First-principles data

With PET-MAD-S 1.6 (machine-learned potential), we obtain for NbV3C2N2 [Pmm2] (remark: without LO-TO splitting) a highest zone-center phonon frequency of 736 cm⁻¹.

Calculations on TiN [Fm-3m] (on the lattice of HfN) with PBE (remark: without LO-TO splitting) yield a highest zone-center phonon frequency of 292 cm⁻¹.

With SevenNet-0 (machine-learned potential), we obtain for PbSnO2S [P4/mmm] (remark: without LO-TO splitting) a highest zone-center phonon frequency of 541 cm⁻¹.

Calculations on GeZn5O6 [P3m1] with MACE-MPA-0 (machine-learned potential) (remark: without LO-TO splitting) yield a highest zone-center phonon frequency of 546 cm⁻¹.

Experimentally, Y2O3 (Ia-3) has a highest zone-centre phonon of 592 cm⁻¹ (powder, Raman). Calculations on A-type yttrium oxide with PBE (remark: without LO-TO splitting) yield a highest zone-center phonon frequency of 485 cm⁻¹.

With PET-MAD-S 1.6 (machine-learned potential), we obtain for Hf4TiN5 [I4/mmm] (remark: without LO-TO splitting) a highest zone-center phonon frequency of 613 cm⁻¹.

Measurements on InN (F-43m) find a highest zone-centre phonon of 457 cm⁻¹ (film, Raman scattering). Calculations on zinc blende indium nitride (-2.4% biaxial strain in the (001) plane) with PBE (remark: without LO-TO splitting) yield a highest zone-center phonon frequency of 461 cm⁻¹.

Calculations on Mg2AgGe [F-43m] with PBE (remark: without LO-TO splitting) yield a highest zone-center phonon frequency of 233 cm⁻¹.

With SevenNet-l3i5 (machine-learned potential), we obtain for Pb2HfRuO6 [C2/m] (remark: without LO-TO splitting) a highest zone-center phonon frequency of 787 cm⁻¹.

Calculations on Sc2CuSiN4 [P-6m2] with PET-OMAD-S (machine-learned potential) (remark: without LO-TO splitting) yield a highest zone-center phonon frequency of 642 cm⁻¹.

With PBEsol, we obtain for L12 lanthanum tristannide (remark: without LO-TO splitting) a highest zone-center phonon frequency of 147 cm⁻¹.

With PBEsol, we obtain for MgZnSn2O6 [R3] (at 8 GPa) (remark: without LO-TO splitting) a highest zone-center phonon frequency of 652 cm⁻¹.

Calculations on hexagonal titanium diboride with PBEsol (remark: without LO-TO splitting) yield a highest zone-center phonon frequency of 902 cm⁻¹.

Calculations on TiNbS4 [Cmmm] with PBEsol (remark: without LO-TO splitting) yield a highest zone-center phonon frequency of 418 cm⁻¹.

Calculations on a 2D sheet of BiSbSe3 (+2% biaxial strain in its plane) with PBEsol (remark: without LO-TO splitting) yield a highest zone-center phonon frequency of 190 cm⁻¹.

With PBE, we obtain for ordered Cd0.5Zn0.5O [P4/mmm] (remark: without LO-TO splitting) a highest zone-center phonon frequency of 453 cm⁻¹.

Calculations on GaAl4PAs4 [R3m] (+2% biaxial strain in the (0001) plane, other dimensions held) with PBE (remark: without LO-TO splitting) yield a highest zone-center phonon frequency of 412 cm⁻¹.

Calculations on Sb2Hf2O7 [Fd-3m] with SevenNet-0 (machine-learned potential) (remark: without LO-TO splitting) yield a highest zone-center phonon frequency of 765 cm⁻¹.

With PET-OMat-S (machine-learned potential), we obtain for TiCoNi2Si8 [Cmmm] (remark: without LO-TO splitting) a highest zone-center phonon frequency of 399 cm⁻¹.

With MACE-MPA-0 (machine-learned potential), we obtain for SrBi2O6 [P-31m] (-1.5% uniaxial strain along [0001]) (remark: without LO-TO splitting) a highest zone-center phonon frequency of 579 cm⁻¹.

With PET-MAD-S 1.6 (machine-learned potential), we obtain for CuGaPCl [R3m] (+4.5% uniaxial strain along [0001]) (remark: without LO-TO splitting) a highest zone-center phonon frequency of 398 cm⁻¹.

With PBE, we obtain for Cd2Zn2Se3Te [Pmm2] (+1.2% shear strain between [001] and [010]) (remark: without LO-TO splitting) a highest zone-center phonon frequency of 194 cm⁻¹.

With PBEsol, we obtain for ZrSe [P63/mmc] (on the lattice of ZrTe) (remark: without LO-TO splitting) a highest zone-center phonon frequency of 145 cm⁻¹.

Calculations on HfMo2SnO8 [P-4m2] with MACE-MPA-0 (machine-learned potential) (remark: without LO-TO splitting) yield a highest zone-center phonon frequency of 621 cm⁻¹.

With PBEsol, we obtain for BeCdNCl [P3m1] (at 10 GPa) (remark: without LO-TO splitting) a highest zone-center phonon frequency of 1175 cm⁻¹.

Calculations on LiAg2 [P2/m] with SevenNet-l3i5 (machine-learned potential) (remark: without LO-TO splitting) yield a highest zone-center phonon frequency of 353 cm⁻¹.

Experimentally, Si0.5Ge0.5 (diamond-type random alloy, Fd-3m) has a highest zone-centre phonon of 490 cm⁻¹ (film, 300 K, Raman scattering). Calculations on ordered Si0.5Ge0.5 [Amm2] (+2.4% biaxial strain in the (100) plane) with LDA (remark: without LO-TO splitting) yield a highest zone-center phonon frequency of 448 cm⁻¹.

With PET-OMAD-S (machine-learned potential), we obtain for Ga2AlBAs4 [P3m1] (-3% uniaxial strain along [1-100]) (remark: without LO-TO splitting) a highest zone-center phonon frequency of 598 cm⁻¹.

Calculations on ordered Mg0.5Zn0.5O [R-3m] (-2% uniaxial strain along [1-100]) with PBEsol (remark: without LO-TO splitting) yield a highest zone-center phonon frequency of 542 cm⁻¹.

With RPBE, we obtain for a 2D sheet of GaS (gallium(II) sulfide) (-0.5% uniaxial strain in its plane, at right angles to a shortest lattice vector) (remark: without LO-TO splitting) a highest zone-center phonon frequency of 347 cm⁻¹.

Calculations on MgScSe2I [I-4m2] with PET-OMAD-S+D3(BJ) (machine-learned potential) (remark: without LO-TO splitting) yield a highest zone-center phonon frequency of 319 cm⁻¹.

Experimentally, Bi (A7, R-3m) has a highest zone-centre phonon of 2.9 THz (A1g mode, pump-probe coherent phonon). Calculations on Bi (bismuth) [P4/nmm] with PET-OMat-S (machine-learned potential) (remark: without LO-TO splitting) yield a highest zone-center phonon frequency of 60 cm⁻¹.